Calculations on lone Ga in Y2O3 at Δμ(O) = −3 eV with VASP (PBEsol, Makov-Payne) yield a relaxation energy of the first electron of 1.14 eV, an optical depth of the first electron of 1.38 eV, a correlation energy U of -0.564 eV and a binding energy of 0.000 eV.
Calculations on xenotime-type AsHoO4 with DFT (r2SCAN) yield a density of 6.51 g/cm³ and an energy above competing phases of -293 meV/atom.
With PBEsol line-up and work functions (HSE06 valence edge cancels), we obtain for the Ir–AlP–GaP(110) heterostructure with 2 atomic planes of AlP a pinning slope S of 0.12.
Calculations on LiO5PTi (space group Pna21, No. 33) with DD-r2SCANH yield a theoretical band gap of 6.41 eV.
Calculations on the N_O defect in Cu2O3Zn2 (space group C2, No. 5) with the study of a defect (r2SCAN, against HSE06's band edges) yield a defect's formation energy in mid-gap, under the growth that favours it of 2.47 eV, a peak energy of the acceptor's emission of 0.77 eV and a defect's classical barrier to capture of 0.30 eV.
Calculations on lithium-doped MgTe containing 45 mol% ZnTe, with a dopant concentration of 10^15.4 cm⁻³, grown at 600 °C and anion share 1 with HSE (33% exact exchange) defect and phase energies in mass action yield a supersaturation of -0.936 eV.
With r2SCAN+rVV10, we obtain for CoSnTh (space group P-62m, No. 189) a density of 10.93 g/cm³, an energy above competing phases of -18 meV/atom, a cohesive energy of 5.43 eV/atom and a states at Fermi level of 0.26 per eV per atom.
Calculations on BiCr2LiO8 (space group C2, No. 5) with r2SCAN+rVV10 yield a magnetic moment of 0.00 μB/atom.
Calculations on tetragonal FOY with hybrid DFT (HSE06) yield a theoretical band gap of 6.64 eV. Experiment gives FOY (R-3m) a band gap of 7.2 eV (powder).
With DFT (r2SCAN), we obtain for cubic double perovskite AlO6Sr2Ta a formation energy of -3.37 eV/atom.
Calculations on the (110) chalcopyrite MgP2Si surface with r2SCAN+rVV10 yield an ionization potential of 5.66 eV.
Calculations on Al2CoCuPt4 (space group P4/mmm, No. 123) with DFT (r2SCAN) yield a largest atomic moment of 2.01 μB, a magnetisation of 0.22 T, a size of the spin polarisation at Fermi level of 39 % and a lead of parallel spins over the best other order of 5 meV per magnetic atom.
Calculations on EuGd2O4Cl (space group I-4m2) with DFT (r2SCAN) (remark: the magnetic order is undecided) yield a largest atomic moment of 6.80 μB, a magnetisation of 0.00 T and a lead of parallel spins over the best other order of -4.5 meV per magnetic atom.
Calculations on Ca2Li4MgN6Si2 (space group C2/m, No. 12) with DFT (r2SCAN) yield a formation energy of -1.14 eV/atom.
Calculations on CoGa8Ti2 (space group P4/mmm, No. 123) with DFT (r2SCAN) yield a magnetic moment of 0.00 μB/atom.
Calculations on LiNaO6Ta2 (space group R3, No. 146) with DFT (r2SCAN) yield a density of 7.17 g/cm³, an energy above competing phases of 20 meV/atom and a cohesive energy of 6.44 eV/atom.